Simulation summary

Formula, Space group, Case, Theory, Remark, Result, experiment
PbGeC2, P-4m2, -2% uniaxial deformation along [110], DFT (PBEsol), -, lattice constant a 3.426 Å; lattice constant c 5.002 Å; mass density 8.595 g/cm^3; average nearest-neighbor distance ⟨dNN⟩ 2.070 Å; shortest center-to-vertex distance in the Pb coordination polyhedron 2.241 Å; maximum distance from Pb to its first-shell neighbors 2.241 Å, -
AgLi2P, P63/mmc, P = 4.5 GPa, DFT (r2SCAN), -, volume change -6.826 %, -
WSeTe, -, two-dimensional structure, DFT (PBEsol), doubtful, electron affinity 3.86 eV, -
BaTe2, I4/mcm, -, DFT (PBEsol), -, lattice constant a 7.066 Å; lattice constant c 8.945 Å; mass density 5.837 g/cm^3; average nearest-neighbor distance ⟨dNN⟩ 3.046 Å; shortest center-to-vertex distance in the Te coordination polyhedron 2.806 Å; maximum distance from Te to its first-shell neighbors 2.806 Å, "a = 7.181, c = 8.898 Å (single crystal, single-crystal X-ray diffraction)"
NbTaN2, P-6m2, -, DFT (r2SCAN), -, formation enthalpy -1.37 eV atom⁻¹, -
Ga2NP, P-4m2, -, DFT (PBE), -, Voigt–Reuss–Hill shear modulus 64.95 GPa; polycrystalline Young's modulus (Hill) 161.9 GPa; elastic stiffness c11 206.4 GPa; elastic stiffness c12 38.91 GPa; elastic stiffness c13 76.19 GPa; elastic stiffness c33 161.0 GPa, -
Co3NiSiSn, P3m1, on the lattice of Co3NiSiGe, DFT (PBE), -, N(E) within ~0.2 eV of EF 0.850 states/eV per atom, -
Al3Cu3Co, Imm2, "ε_biax = +2.25% in the (100) plane, all other strains zero", DFT (PBEsol), -, average nearest-neighbor distance ⟨dNN⟩ 2.513 Å; shortest center-to-vertex distance in the Co coordination polyhedron 2.437 Å; maximum distance from Co to its first-shell neighbors 2.778 Å, -
19H-carborundum, -, -, HSE06@PBE, -, computed band gap 2.91 eV, "SiC (2H, P63mc): band gap 3.3 eV (298 K, indirect, approximate)"
Cs2CrCl4, I4/mmm, +2% biaxial strain in the (001) plane, DFT (PBE), -, mean atomic volume 33.7 A^3/atom, -
WMo3Se8, Pmm2, +1.5% biaxial strain in the (010) plane, HSE06@PBE, -, computed direct band gap 1.634 eV, -
VPtNa2O4, C2/m, -, DFT (LDA), doubtful, N(E) within ~0.2 eV of EF 0.395 states/eV per atom, -
beta-trisilicon tetranitride, -, +1.2% uniaxial deformation along [1-100], DFT (PBE), -, lattice constant a 7.724 Å; lattice constant c 2.923 Å; mass density 3.111 g/cm^3; average nearest-neighbor distance ⟨dNN⟩ 1.748 Å; shortest center-to-vertex distance in the N coordination polyhedron 1.746 Å; maximum distance from N to its first-shell neighbors 1.757 Å, "unstrained Si3N4 (P63/m): a = 7.601, c = 2.906 Å (200 K, diffraction), density 3.2 g/cm³ (ceramic, hot-pressed, >95% Si3N4)"
epsilon-iron monosilicide, P213, -1.6% uniaxial deformation along [111], SevenNet-0 (machine-learned potential), -, elastic strain energy 1.621 meV/atom; axial stress under uniaxial loading (tensile positive) -2.954 GPa, -
Ba2SrTi3O9, Cmmm, -2.4% uniaxial strain along [010], DFT (PBE), -, computed band gap 1.73 eV, -
NaLaZr2O6, Amm2, -, r2SCAN+D3(BJ)-ATM, -, formation enthalpy -3.46 eV atom⁻¹, -